First-principles data

## Ta2Ga [P63/mmc]
HSEsol+SOC results
volume: 16.4 Å³/atom

## tetragonal Sc₈Si₅C [#82]
r²SCAN results
volume: 18.6 Å³/atom

## rhombohedral ordered Ga₀.₂₅Al₀.₇₅Sb [#160]
r²SCAN results
volume: 29.3 Å³/atom

## chalcopyrite ZnSnAs₂, -1.6% uniaxial deformation along [001]
GGA-PBEsol results
volume: 24.9 Å³/atom
experiment: unstrained ZnSnAs2 (I-42d): volume 25.04 Å³/atom (diffraction)

## tetragonal CeNI [#129]
vdW-DF2 results
volume: 27.4 Å³/atom

## tetragonal ordered Hf₀.₅Zr₁.₅Pd [#99]
BEEF-vdW results
volume: 20.2 Å³/atom

## rhombohedral ZrTe₂ [#166]
r²SCAN+D3(BJ) results
volume: 31.9 Å³/atom

## orthorhombic WRh [#51]
PBEsol+SOC results
volume: 14.4 Å³/atom

## tetragonal Sr₂Cu [#139]
GGA-PBEsol results
volume: 33.1 Å³/atom

## tetragonal ordered Y₃CuAl₀.₅In₁.₅ [#107]
HSE results
volume: 24.3 Å³/atom

## monoclinic NiPtPd₈Bi₂ [#12], at 4.5 GPa
PET-MAD-S 1.6 (machine-learned potential) results
volume: 15.7 Å³/atom

## monoclinic VP₂ [#12]
GGA-PBEsol results
volume: 13.2 Å³/atom